compound & symmetry & system & method & remark & result & experimental value \\
\hline
MnS & I-4m2 & -0.75% biaxial strain in the (001) plane & GGA-PBEsol & - & magnetic moment 0.00 μB per atom & - \\
gallium aluminum nitride (Ga$_3$AlN$_4$) & Pm, no. 6 & - & HSE06@PBE & - & theoretical band gap 3.72 eV & Al0.25Ga0.75N (alloy): optical gap = 4.2 eV (film, nanostructure, 10 K, approximate absorption edge, waveguide layer in GaN quantum dot heterostructure, photoluminescence excitation) \\
GaInSeTe & P4/mmm, no. 123 & - & GGA-PBE & - & volume 26.6 Å³ per atom & - \\
SSe$_3$TaW & Pm, no. 6 & uniaxially strained by +3% along [100] & r²SCAN+D3(BJ) & - & volume 21.1 Å³ per atom & - \\
CuCo$_2$Ni intermetallic & Pmm2, no. 25 & - & PET-OMat-S (machine-learned potential) & - & bulk modulus 189 GPa & - \\
inverse trirutile iron tellurate & - & FM spin arrangement & GGA-PBEsol & - & density of states within about 0.4 eV of the Fermi level 0.469 states/eV per atom; spin polarisation near the Fermi level -49.52 %; largest spin moment on one atom 1.054 μB & Fe2TeO6 (P42/mnm): ordered moment = 4.19 μB (powder, for Fe, 4.2 K, neutron diffraction) \\
Cd4S3Te & P3m1 & - & vdW-DF-C09 & - & volume 27.2 Å³ per atom & - \\
S$_7$SeW$_4$ & P3m1, no. 156 & uniaxially strained by -2% along [11$\bar{2}$0] & HSE06@PBE & - & theoretical band gap 1.34 eV & - \\
calcite-type AlBO3 & R-3c & +3% biaxial strain in the (0001) plane & GGA-PBEsol & - & energy relative to the unstrained cell 24.20 meV/atom; mean in-plane stress, positive in tension 16.03 GPa & - \\
HfTiVN3 & P3m1 & - & PBE+SOC & doubtful & density of states within about 0.2 eV of the Fermi level 0.508 states/eV per atom & - \\
bismuth iron aluminum oxide (Bi$_2$FeAlO$_6$) & C2/m, no. 12 & - & SCAN & - & density of states within about 0.2 eV of the Fermi level 0.250 states/eV per atom; spin polarisation near the Fermi level -56.71 % & - \\
As$_2$In$_3$Sb & P3m1, no. 156 & - & GGA-PBEsol & doubtful & elastic constant C13 29.14 GPa; elastic constant C33 94.03 GPa; elastic constant C44 20.94 GPa & - \\
CsCl-type rubidium bromide & - & in the CsBr lattice & PBE+D3(BJ) & without LO-TO splitting & highest zone-center phonon 46 cm⁻¹ & RbBr (Fm-3m): highest zone-centre phonon = 88 cm⁻¹ (film, far-infrared transmission) \\
lead titanium ruthenium oxide (Pb$_2$TiRuO$_6$) & I4/m, no. 87 & uniaxially strained by -0.8% along [001] & GGA-PBEsol & - & density of states within about 0.2 eV of the Fermi level 0.322 states/eV per atom; spin polarisation near the Fermi level -47.94 %; largest spin moment on one atom 1.303 μB; energy relative to the unstrained cell 0.614 meV/atom; uniaxial stress, positive in tension -1.774 GPa & - \\
yttrium scandium indium nitride (YSc$_2$InN$_4$) & I4/mmm, no. 139 & - & GGA-PBEsol & without LO-TO splitting & highest zone-center phonon 538 cm⁻¹ & - \\
tantalum vanadium nitride (TaVN$_2$) & P$\bar{6}$m2, no. 187 & biaxially strained by +1.2% in the (10$\bar{1}$0) plane & GGA-PBE & - & lattice constant c 5.611 Å; density 10.73 g/cm³; mean distance to the nearest neighbour 2.140 Å; shortest distance from Ta to its first shell of neighbours 2.215 Å; longest distance from Ta to its first shell of neighbours 2.229 Å; strain normal to the (10-10) plane -0.612 % & - \\